crystal; symmetry; system; functional; remark; average volume per atom [Å3/atom]; experimental value
Sn2Si5Ge; P3m1; -; GFN1-xTB (tight binding); -; 24.7; -
Mg2SnGeO6; R3; -0.8% uniaxial strain along [1-100]; rigid-ion Morse (force field); -; 10.6; -
BaMg14Ga; Amm2; -0.5% biaxial strain in the (010) plane; PET-OMat-S (machine-learned potential); -; 24.5; -
Pb6TeS2Se3; Cm; -; DFT-PBE; -; 31.0; -
TaMo3S5Se3; Pm; +0.75% uniaxial strain along [001]; GFN1-xTB (tight binding); -; 18.2; -
CdSn5O6; Pmm2; -4.5% biaxial strain in the (001) plane; PBE+D3(BJ); -; 16.0; -
Nb3Mo3PtAl; R3; -; DFT-PBEsol; -; 15.9; -
InGaAs2; P3m1; -; DFT-PBEsol; -; 26.0; -
IrNiGeSi; Pm; -; SevenNet-0 (machine-learned potential); doubtful: it relaxed to a cell whose proportions differ from the given one's by over 8%; 14.0; -
Zr2Ag; Fmmm; -; EAM (force field); doubtful: it relaxed to a cell whose proportions differ from the given one's by over 8%; 21.4; Zr2Ag (I4/mmm): volume = 21.08 Å³/atom (diffraction)
cinnabar-type HgSe; P3121; +3% biaxial strain in the (10-10) plane; MACE-MPA-0 (machine-learned potential); -; 29.6; unstrained HgSe (F-43m): volume = 28.07 Å³/atom (diffraction)
Ni7Ge2Si2; P3m1; -; PET-OMat-S (machine-learned potential); -; 12.0; -
Cd2SeTe; R3m; -; MACE-MPA-0 (machine-learned potential); -; 33.4; -
L12 TaRh3; Pm-3m; -; MACE-MPA-0 (machine-learned potential); -; 14.9; volume = 14.38 Å³/atom (diffraction)
CdScInO4; R3m; +3% uniaxial strain along [0001]; SevenNet-0 (machine-learned potential); -; 14.4; -
HfTi3Si4; Pm; -; DFT-PBEsol; -; 15.1; -
TlGaSe2; I222; +1% uniaxial strain along [010]; PET-OMat-S (machine-learned potential); -; 27.7; unstrained TlGaSe2 (I4/mcm): volume = 26.01 Å³/atom (diffraction)
NbWV2O8; Cmm2; -; DFT-PBEsol; -; 10.6; -
MnFeGe2; P6/mmm; -0.5% biaxial strain in the (0001) plane; DFT (LDA); -; 13.5; -
Ta2NbMoC4; C2/m; -1.5% biaxial strain in the (100) plane; DFT-PBEsol; -; 10.6; -
InGaAlP3; Cm; -0.75% biaxial strain in the (100) plane; PET-OMat-S (machine-learned potential); -; 22.3; -
La2YLuO6; Pm; -1% uniaxial strain along [001]; DFT-PBE; -; 15.1; -
Co2Cu; I4/mcm; -; MEAM (force field); -; 12.6; -
InAlO3; R32; -; MACE-MPA-0+D3(BJ) (machine-learned potential); -; 10.7; -
SiC (silicon carbide); P63/mmc; -; DFT-PBE; -; 8.5; SiC (R3m): volume = 10.35 Å³/atom (diffraction)
Co2SnSi; Imm2; -; MACE-MPA-0 (machine-learned potential); -; 14.8; -
MoAg; Pmma; -; DFT-PBEsol; -; 15.8; -
W4CoAl7; Imm2; -; EAM (force field); doubtful: it relaxed to a cell whose proportions differ from the given one's by over 8%; 16.6; -
FeNiB2; P21/m; -0.75% uniaxial strain along [100]; DFT-PBEsol; -; 7.7; -
Mg (magnesium); Im-3m; -; DFT-PBEsol; -; 22.5; Mg (P63/mmc): volume = 23.79 Å³/atom (diffraction)
wurtzite indium arsenide; P63mc; -; vdW-DF-C09; -; 28.9; InAs (F-43m): volume = 27.79 Å³/atom (diffraction)
AlNbO4 (aluminum niobate); P-4m2; -; DFT-r2SCAN; -; 9.8; -